Calculated properties

monocalcium ferrite (CaFe₂O₄) (No. 20); r2SCAN+U; mean atomic volume 15.2 Å^3/atom
B2 Ir8 Lu5 Os3 (No. 156); DFT (r2SCAN); mean atomic volume 16.0 Å^3/atom
Ba3N (P63/mcm); r2SCAN+rVV10; mean atomic volume 44.7 Å^3/atom
Co1 F6 Mn2 (No. 162); DFT (r2SCAN); mean atomic volume 12.2 Å^3/atom
SiHCl3 (P63); r2SCAN+rVV10; mean atomic volume 24.9 Å^3/atom
Al1 Eu1 F5 (No. 15); DFT (r2SCAN); mean atomic volume 14.7 Å^3/atom
Sc1 Sn4 Zr1 (No. 109); DFT (r2SCAN); mean atomic volume 23.4 Å^3/atom
Cd1 N2 Sr2 (No. 139); DFT (r2SCAN); mean atomic volume 20.3 Å^3/atom
CrVO4-type VPO4 (Cmcm); DFT (r2SCAN); mean atomic volume 10.7 Å^3/atom [observed: volume = 10.65 Å³/atom (diffraction)]
Ag1 I4 Na2 (No. 12); DFT (r2SCAN); mean atomic volume 36.6 Å^3/atom
K1 Na1 O4 S1 (No. 156); DFT (r2SCAN); mean atomic volume 13.7 Å^3/atom [observed: volume = 13.96 Å³/atom (diffraction)]
Fe1 K3 O9 Te2 (No. 2); DFT (r2SCAN); mean atomic volume 15.0 Å^3/atom
Cl3 F3 H2 S3 (No. 1), nonmagnetic calculation; r2SCAN+D4; mean atomic volume 18.7 Å^3/atom
Ir2 K1 Si2 (No. 139); DFT (r2SCAN); mean atomic volume 18.5 Å^3/atom
Li2Mn(SO4)F2 (P-1); DFT (r2SCAN); mean atomic volume 10.6 Å^3/atom
BaFeF6 (C2/m); r2SCAN+U; mean atomic volume 14.0 Å^3/atom